Computed values

[LDA] orthorhombic germanium selenide, atomically thin sheet, 3-layer slab: electron affinity = 3.89 eV [expt.: GeSe (Pnma): electron affinity 4.27 eV (ionisation energy less the band gap)]
[WC] CoRhAl4 (R-3m): D(E) averaged from about 0.2 eV below to about 0.2 eV above E_F = 0.500 states/eV per atom